Simulation summary

* InGa2P3 (I-4m2): GGA-PBEsol elastic stiffness constant C33 120.0 GPa, elastic stiffness constant C44 56.34 GPa, Poisson's ratio (Voigt–Reuss–Hill average) 0.261, theoretical Vickers hardness (Hv, empirical model) 6.663 GPa, longitudinal sound speed in the polycrystalline material 5.560 km/s, S-wave velocity of the polycrystalline material 3.162 km/s
* CaMgF4 (Cmc21): GGA-PBE effective mass of electrons 0.60 m_0
* monoclinic InGa₅N₆ (Cm), +1% uniaxial strain along [001]: LDA atomic volume 11.9 Å^3/atom
* 4H-ZnS, -0.8% biaxial strain in the (0001) plane: AM05 atomic volume 19.0 Å^3/atom; vs measured: unstrained ZnS (4-layer polytype, P63mc): volume 19.81 Å³/atom (diffraction)
* monoclinic TaNb₂CN₂ (C2), +2.4% biaxial strain in the (100) plane: LDA (remark: doubtful) elastic strain energy 23.58 meV per atom
* hexagonal WZrSe₄ (P-6m2): PBE+D3(BJ) formation energy from the elements -0.80 eV/atom
* tetragonal AlNbO₄ (I4₁/a): GGA-PBE G_Hill 57.48 GPa, polycrystalline Young's modulus (Hill) 157.7 GPa, Poisson's ratio (Voigt–Reuss–Hill average) 0.371, longitudinal sound speed in the polycrystalline material 7.383 km/s, S-wave velocity of the polycrystalline material 3.339 km/s
* MgZnSeTe (Pmm2), +1.5% biaxial strain in the (001) plane: HSE theoretical Eg 2.24 eV
* RuCo3Si8 (R-3m), at 2 GPa: r²SCAN theoretical Eg 0.00 eV
* rhombohedral ScYO₃ (R-3), on the lattice of ScInO3: HSE theoretical smallest direct gap 6.519 eV
* rhombohedral ordered Mg₀.₅Zn₀.₅O (R3m), +1% biaxial strain in the (0001) plane: PET-OMat-S+D3(BJ) (machine-learned potential) elastic strain energy 1.733 meV per atom, average in-plane stress (tensile positive) 2.349 GPa
* orthorhombic Cs₂LiVS₄ (Fddd), +2.4% uniaxial strain along [010]: GGA-PBEsol effective mass of electrons 1.52 m_0
* rutile VO2 (P42/mnm), at 3 GPa: GGA-PBE calculated density 4.662 g/cm3, mean NN distance 1.920 Å, minimum distance from V to any other atom 1.920 Å; vs measured: VO2 (C4 (rutile type), P42/mnm) at ambient pressure: density 4.65 g/cm³
* tetragonal NbRu (P4/mmm), +1% uniaxial strain along [110]: GGA-PBEsol a 3.038 Å, c-axis lattice parameter 3.356 Å, calculated density 10.40 g/cm3, mean NN distance 2.713 Å, min. Ru–1NN distance 2.713 Å, d_max from Ru to its first coordination shell 3.356 Å; vs measured: unstrained NbRu (β' martensite, tetragonal, P4/mmm): a = 3.106 Å (intermediate-temperature phase)
* tetragonal CaPd₂As₂ (I4/mmm): SevenNet-l3i5 (machine-learned potential) atomic volume 19.5 Å^3/atom
* TiCoSi (Pnma): MACE-MPA-0 (machine-learned potential) atomic volume 13.1 Å^3/atom